First-principles data

Compound	Space group	System	Theory	Remark	Result	experiment
tetragonal Ba2ScO3F	P4/nmm	-2.4% uniaxial strain along [001]	DFT-r2SCAN	-	computed minimum direct band gap 4.277 eV	-
monoclinic Bi2S2Te	C2/m	-0.75% uniaxial strain along [100]	PBE0	-	computed minimum direct band gap 2.322 eV	-
D019 Mn3Ge	-	+0.8% biaxial strain in the (0001) plane	DFT-r2SCAN	without LO-TO splitting	top zone-centre optical mode 266 cm⁻¹	-
cubic Fr2NaTlF6 (francium sodium thallium fluoride)	Fm-3m	-	LDA+SOC	-	elastic tensor component C44 21.77 GPa; isotropic Poisson ratio (VRH) 0.294; polycrystalline P-wave velocity 3.186 km s⁻¹; isotropic aggregate VS 1.722 km s⁻¹; Debye temperature derived from elastic moduli 220.7 K	-
Sr6ZrO8	Fm-3m	-	DFT-r2SCAN	doubtful	hole effective mass (harmonic mean over directions) 1.375 m₀	-
tetragonal Ti4Ni4In2BiSb	I-4	-	DFT-HSE06	-	computed minimum direct band gap 0.561 eV	-
LaRu2Si2N	I4/mmm	-	DFT-PBEsol	-	volume 15.8 A^3/atom	-
tetragonal Rh-Pt-Sn compound Rh2PtSn	P4/mmm	-	DFT-PBEsol	-	elastic tensor component C13 195.7 GPa; elastic tensor component C33 313.8 GPa; elastic tensor component C44 132.0 GPa; free-carrier plasma energy averaged over all directions 4.777 eV; in-plane Drude plasma frequency 4.594 eV; Drude plasma frequency for light polarized along c 5.123 eV	-
rhombohedral Ba2CaZn3O3S3	R3	-4.5% biaxial strain in the (0001) plane, other dimensions held	DFT-PBEsol	without LO-TO splitting	top zone-centre optical mode 579 cm⁻¹	-
Mg5Se4Te	R3m	-	SevenNet-0 (machine-learned potential)	-	compression modulus 43 GPa	-
hexagonal Ti2SiN	P63/mmc	-	DFT-PBEsol	-	lowest zone-center optical phonon frequency (negative if imaginary) 124.5 cm⁻¹; phonon-limited basal-plane resistivity at 300 K 8.785 μΩ-cm; c-axis ρe-ph at 300 K 41.05 μΩ-cm; electron-phonon coupling strength λ 0.273; electron MFP at 300 K 11.35 nm	-
cubic Co-Al compound Co7Al	Fm-3m	+1.5% uniaxial strain along [001]	OFR2	-	computed energy gap 0.00 eV	-
orthorhombic Pt-Ir-Zn compound Pt2IrZn	Cmmm	-	DFT-PBEsol	-	formation energy from the elements -0.24 eV atom⁻¹	-
rhombohedral GaAlN2 (gallium aluminum nitride)	R3m	+2% biaxial strain in the (10-10) plane	DFT-PBEsol	-	strain energy Es 10.52 meV/atom; mean in-plane stress (negative in compression) 7.532 GPa	-
tetragonal RbKLi2Se2 (rubidium potassium lithium selenide)	P4mm	-1.5% biaxial strain in the (110) plane	DFT-r2SCAN	-	volume 25.0 A^3/atom	-
Pd9Mg2Zn	P-3m1	-	DFT-r2SCAN	-	formation energy from the elements -0.42 eV atom⁻¹	-
tetragonal Hf-Ti-Au-Cu compound HfTiAuCu	P4mm	-	optB88-vdW	-	mean density of states in a window of roughly ±0.2 eV centred on EF 0.559 states/eV per atom; average Fermi velocity 4.099 10⁵ m/s	-
rhombohedral Ga2Al3N5 (gallium aluminum nitride)	R3m	-	DFT-r2SCAN	-	formation energy from the elements -1.26 eV atom⁻¹	-
PdNi5	Cmmm	-	DFT-r2SCAN	-	a-axis length 3.572 Å; b-axis lattice constant 10.67 Å; unit cell dimension c 3.570 Å; ρ 9.761 g/cm³; average nearest-neighbor distance ⟨dNN⟩ 2.470 Å	-
cubic Na3TaS4 (sodium tetrathiotantalate)	P-43m	-	HSE06+BSE	-	binding energy of the first direct exciton 2.632 eV; optical gap (lowest bright exciton) 1.856 eV	-
rhombohedral Ba2SeTe	R-3m	-	DFT-PBEsol	-	elastic tensor component C33 53.51 GPa; elastic tensor component C44 29.16 GPa; isotropic Poisson ratio (VRH) 0.264; polycrystalline P-wave velocity 3.469 km s⁻¹; isotropic aggregate VS 1.965 km s⁻¹; Debye temperature derived from elastic moduli 192.9 K	-
RbCl	R3m	-	DFT-r2SCAN	-	volume 36.0 A^3/atom	RbCl (Fm-3m): volume 35.60 Å³/atom (diffraction)
tetragonal Sc-Fe-In compound ScFeIn	I4mm	-	DFT-PBEsol	-	volume 17.2 A^3/atom	-
Al3GaTe6	P1	-	DFT-r2SCAN	-	formation energy from the elements -0.51 eV atom⁻¹	-
trigonal ZrTiSe2Te2	P3m1	+1% uniaxial strain along [11-20], other dimensions held	rVV10	-	mean density of states in a window of roughly ±0.2 eV centred on EF 0.366 states/eV per atom; strain energy Es 0.628 meV/atom; longitudinal stress in uniaxial tension (+) or compression (−) 0.756 GPa	-
trigonal In2AlAsSb2	P3m1	+2% biaxial strain in the (0001) plane	r2SCAN+SOC	-	strain energy Es 7.830 meV/atom; mean in-plane stress (negative in compression) 1.970 GPa	-
monoclinic Al4Ga4P3As4Sb	Pm	-	PET-OMat-S+D3(BJ) (machine-learned potential)	-	compression modulus 71 GPa	-
monoclinic Mg4PAsI2	P2/m	-	DFT-HSE06	-	isotropic aggregate VS 2.396 km s⁻¹; Debye temperature derived from elastic moduli 274.8 K	-
hexagonal HfMoCN	P-6	-	r2SCAN+SOC	-	mean density of states in a window of roughly ±0.4 eV centred on EF 0.421 states/eV per atom	-
orthorhombic Ti-Ru-Ir-Al compound TiRu2IrAl2	Cmmm	-	optB88-vdW	-	mean density of states in a window of roughly ±0.2 eV centred on EF 0.351 states/eV per atom	-
TaNi3	Pm-3m	-	DFT-PBEsol	-	lowest zone-center optical phonon frequency (negative if imaginary) 144.5 cm⁻¹	-
hexagonal AuGaO2 (gold gallium oxide)	P63/mmc	-	MACE-MPA-0 (machine-learned potential)	without LO-TO splitting	top zone-centre optical mode 582 cm⁻¹	-